{"compound": "Mn3N", "space_group": "P6322", "method": "r²SCAN", "electronic density of states near the Fermi level (within about 0.2 eV) [states/eV per atom]": 0.374, "spin polarization ratio near the Fermi energy [%]": 9.24, "largest on-site spin moment [μB]": 3.174}
{"compound": "Ru3Ge", "space_group": "Pm-3m, no. 221", "method": "HSE06", "bulk elastic modulus [GPa]": 238}
{"compound": "Be2Si2P3As", "space_group": "C2, no. 5", "method": "PET-OMAD-S (machine-learned potential)", "mean atomic volume [Å³/atom]": 17.0}
{"compound": "Zn2SiSe4", "space_group": "Fd-3m", "system": "on the lattice of Ni2SiSe4", "method": "PET-OMat-S (machine-learned potential)", "Hill shear modulus [GPa]": 25.85, "modulus of elasticity (Hill average) [GPa]": 71.67, "elastic constant C11 [GPa]": 125.6, "elastic constant C12 [GPa]": 94.64, "elastic constant C44 [GPa]": 36.43, "isotropic Poisson ratio (VRH)": 0.386}
{"compound": "Ca4Zr3O10", "space_group": "I4/mmm, no. 139", "method": "r²SCAN", "mean atomic volume [Å³/atom]": 14.1}
{"compound": "BaCaCu8As4", "space_group": "C2/m, no. 12", "method": "r²SCAN", "electronic density of states near the Fermi level (within about 0.4 eV) [states/eV per atom]": 0.346}
{"compound": "orpiment (arsenious sulfide)", "space_group": "P2_1/c, no. 14", "system": "+2% (010) biaxial strain", "method": "r2SCAN+D3(BJ)", "mean atomic volume [Å³/atom]": 24.2, "observed": "unstrained As2S3 (P21/c): volume 23.38 Å³/atom (diffraction)"}
{"compound": "α-mercury(II) sulfide", "system": "1 GPa", "method": "rev-vdW-DF2", "average electron effective mass [m0]": 0.75, "observed": "HgS (β, F-43m) at ambient pressure: electron mass 0.028 m_e"}
{"compound": "body-centered tetragonal niobium(IV) oxide", "space_group": "I4_1/a, no. 88", "method": "vdW-DF3-opt2", "remark": "without LO-TO splitting", "top zone-centre optical mode [cm⁻¹]": 743}
{"compound": "Zr2AuIn3", "space_group": "R-3m", "method": "WC", "remark": "doubtful", "optical constant n at 589 nm": 3.478}
{"compound": "magnesium metastannate", "space_group": "P4mm, no. 99", "method": "r²SCAN", "mass density [g/cm3]": 4.644, "mean distance to the closest neighbouring atom [Å]": 2.002, "lattice parameter a [Å]": 3.726, "lattice constant c [Å]": 4.919, "avg. NN distance at the Sn site (5 neighbors) [Å]": 2.012}
{"compound": "C34H20F4O2", "space_group": "P-1, no. 2", "system": "6 GPa", "method": "HSE06+D3(BJ)", "calculated Eg^dir [eV]": 1.500}
{"compound": "LuPd3B", "space_group": "Pm-3m", "method": "LDA+U", "mean atomic volume [Å³/atom]": 14.7, "observed": "volume 13.68 Å³/atom (diffraction)"}
{"compound": "TaTi3Co12", "space_group": "Immm, no. 71", "system": "4.5 GPa", "method": "r²SCAN", "remark": "doubtful", "mean atomic volume [Å³/atom]": 11.7}
{"compound": "Sn2Zn5S7", "space_group": "R3m, no. 160", "method": "r²SCAN", "formation energy from the elements [eV per atom]": -0.75}
{"compound": "FeRh4ZnCd2", "space_group": "P4/mmm, no. 123", "system": "at the lattice parameters of FeRh4ZnIn2", "method": "HSE12", "calculated band-gap energy [eV]": 0.00}
{"compound": "Cu2FeSiS4", "space_group": "Pmn2_1, no. 31", "system": "moments alternating up-down-up-down", "method": "HSE06", "magnetization M [Bohr magnetons per atom]": 0.00}
{"compound": "Mg6MnAs2", "space_group": "P-62m", "system": "+1.5% uniaxial strain along [0001], other dimensions held", "method": "TPSS", "magnetization M [Bohr magnetons per atom]": 0.43}
{"compound": "NbV2As", "space_group": "Cmcm, no. 63", "system": "at the lattice parameters of NbV2P", "method": "LDA", "electronic density of states near the Fermi level (within about 0.2 eV) [states/eV per atom]": 0.679}
{"compound": "Ba3GeS4", "space_group": "P4/mmm, no. 123", "method": "r²SCAN", "formation energy from the elements [eV per atom]": -1.74}
{"compound": "AlGaS2Se", "space_group": "Cmc21", "method": "r2SCAN+D3(BJ)", "mass density [g/cm3]": 3.883, "mean distance to the closest neighbouring atom [Å]": 2.301, "lattice parameter a [Å]": 3.660, "unit-cell edge length b [Å]": 18.91, "lattice constant c [Å]": 5.927, "avg. NN distance at the Al site (6 neighbors) [Å]": 2.474}
{"compound": "BeO", "space_group": "Fm-3m", "method": "PET-OMat-S (machine-learned potential)", "bulk elastic modulus [GPa]": 211, "observed": "BeO (P63mc): bulk modulus 240 GPa"}
{"compound": "WReSeS3", "system": "freestanding sheet", "method": "r2SCAN+rVV10", "formation energy from the elements [eV per atom]": -0.55}
{"compound": "L12 titanium trialuminide", "system": "-2% [110] uniaxial strain", "method": "PET-MAD-S 1.6 (machine-learned potential)", "total energy per atom referenced to zero strain [meV/atom]": 3.244, "uniaxial stress (+ tensile, − compressive) [GPa]": -3.601}